Calculations on matlockite-type barium hydride chloride (100) (6.6 Å thick) with rSCAN yield an ionization potential of 4.82 eV.
Calculations on a neutral As vacancy (site 3 of 5) in In4AlAs5 (space group Cm) (30-atom cell, from the pure elements) with PBE yield a defect formation enthalpy ΔHf of 2.18 eV.
With GLLB-SC, we obtain for Bi2SSeTe (space group R3m) a calculated Eg^dir of 0.495 eV.
With PBE, we obtain for tetragonal lanthanum carbide (110) (space group I4/mmm) (5.6 Å thick) an average DOS within approximately ±0.2 eV of the Fermi level of 0.318 states/eV per atom.
Calculations on InGa5P3As3 (space group Pm) with PW91 yield an enthalpy of formation of -0.35 eV per atom.
Calculations on rhombohedral AlBAs2 (11-20) (space group R3m) (7.4 Å thick) with revPBE+D3(BJ) (remark: doubtful: it includes the strain energy of another functional's geometry) yield a surface energy of 0.96 J m⁻².
Calculations on trigonal ZrTa2C3 (space group P-3m1) with PBEsol yield an atomic volume of 11.5 Å3/atom.
With PBEsol, we obtain for tetragonal LaPd2Ge2 (100) (space group I4/mmm) (8.7 Å thick) a surface energy of 1.32 J m⁻².
Calculations on Sr-site Ba in tetragonal SrPd2As2 (space group I4/mmm) (substitution level 1/5) with r2SCAN yield an average DOS within approximately ±0.4 eV of the Fermi level of 0.424 states/eV per atom.
Calculations on rhombohedral Y2AlGaO6 (space group R-3) with PBEsol yield a hole effective mass (harmonic mean over directions) of 1.049 m0.
With PBE+D3, we obtain for rhombohedral PbCdS2 (11-20) (space group R-3m) (6.0 Å thick) an ionization potential of 4.56 eV.
Calculations on trigonal PtCu5 (10-10) (space group P-3m1) (6.8 Å thick) with PBEsol yield a surface energy of 1.85 J m⁻².
Calculations on rhombohedral Zn5S3Se2 (11-20) (space group R3m) (5.8 Å thick) with LDA (remark: doubtful: it includes the strain energy of another functional's geometry) yield a surface energy of 0.69 J m⁻².
With PBE, we obtain for Zn substituting for Al (6-fold site) in MgAl2O4 (space group Imma) (1 in 8) an a-axis lattice constant of 5.759 angstrom, a b-axis length of 5.819 angstrom, a c-axis length of 8.147 angstrom, an average of the 6 shortest interatomic distances from the doping site of 2.076 angstrom and a ΔV/V (per-atom volumes) of 1.922 %.
Calculations on wurtzite GaP (space group P63mc) with revPBE yield a calculated Eg^dir of 1.465 eV. When GaP (P63mc) is measured, the band gap is 2.19 eV (nanostructure, film, 10 K, photoluminescence excitation).
Calculations on the neutral Al vacancy (next to 8 Al and 4 Ti) in tetragonal Ti4Nb3Al9 (space group P4/mmm) (32-site supercell, all Δμ = 0 relative to the elemental phases) with SevenNet-0 (machine-learned potential) yield a defect formation enthalpy ΔHf of 1.57 eV.
Calculations on the (110) surface of FeAl (space group Pm-3m) (6.0 Å film) with PW91 yield a calculated band gap of 0.00 eV. In the lab, bulk FeAl (Pm-3m) shows a band gap of 0 eV (metallic, no gap).
Calculations on distorted perovskite calcium hafnium sulfide with MACE-MPA-0 (machine-learned potential) yield an atomic volume of 21.7 Å3/atom.
Calculations on neutral C on the Mo site (site 1 of 2) in trigonal MoSi2C3 (space group P3m1) (48-site supercell, all Δμ = 0 relative to the elemental phases) with PET-OMat-S (machine-learned potential) yield a defect formation enthalpy ΔHf of 1.97 eV.
Calculations on a 2D slab of boron monophosphide with HSE06 yield a conduction band minimum below the vacuum level of 4.04 eV.
With rev-vdW-DF2, we obtain for monoclinic NbHfSe2Te2 (space group P2/m) an a-axis lattice constant of 6.366 angstrom, a b-axis length of 3.668 angstrom, a c-axis length of 6.578 angstrom, a density of 7.406 g/cm³, an average distance from each atom to its closest neighbor of 2.699 angstrom and an interaxial angle β in the conventional cell of 92.28 deg.
With PBE, we obtain for In3Ga4AlP8 (space group Pm) an a-axis lattice constant of 6.961 angstrom, a b-axis length of 4.008 angstrom and a c-axis length of 13.30 angstrom.
Calculations on tetragonal BaCuZnAs2 (space group I-4m2) with LDA (remark: doubtful: it includes the strain energy of another functional's geometry) yield an enthalpy of formation of -0.57 eV per atom.
With PBEsol, we obtain for α′-FeCo (110) (7.9 Å thick) an average distance from each atom to its closest neighbor of 2.390 angstrom, a film thickness measured between the outermost atomic centers of 6.018 angstrom and a shortest interatomic distance d_min of 2.344 angstrom.
With PBEsol, we obtain for rhombohedral Ga3AlP2As2 (11-20) (space group R3m) (5.9 Å thick) a conduction band minimum below the vacuum level of 5.06 eV.
Calculations on neutral Hf on the Ti site in tetragonal HfTiN2 (space group P4/mmm) (simulation box of 32 atoms) with PBEsol yield an average DOS within approximately ±0.4 eV of the Fermi level of 0.361 states/eV per atom.
Calculations on a (0001) film of NbSi2 (about 9 Å thick) with r2SCAN yield an average DOS within approximately ±0.2 eV of the Fermi level of 0.709 states/eV per atom.
With r2SCAN+rVV10, we obtain for tetragonal Hf3TiCN3 (110) (space group P4mm) (9.0 Å thick) an electron work function of 2.50 eV.
With HSE06@PBE, we obtain for the neutral Cl vacancy in antifluorite dipotassium hexachloroplatinate (simulation box of 36 atoms) a calculated max. energy gap near EF of 1.843 eV, a calculated gap between the highest occupied and lowest unoccupied levels of 1.843 eV, a total spin moment ms of the cell of 1 Bohr magnetons and a largest local magnetic moment (spin contribution) of 0.458 Bohr magnetons.
Calculations on neutral interstitial Mn in trigonal manganese monotelluride (space group P-3m1) (36-atom supercell, Mn-rich conditions) with PBEsol yield a defect formation enthalpy ΔHf of 1.09 eV.
With HSE06@PBE, we obtain for a sheet of W2MoS6 (space group Cm) (3 layers) (remark: doubtful) a conduction band minimum below the vacuum level of 3.83 eV.
With PBE+D4, we obtain for wurtzite gallium mononitride (10-10) (space group P63mc) (8.4 Å thick) a conduction band minimum below the vacuum level of 4.17 eV. In experiments on it, the electron affinity is 4.06 eV ((10-10) face, scanning tunnelling spectroscopy in vacuum).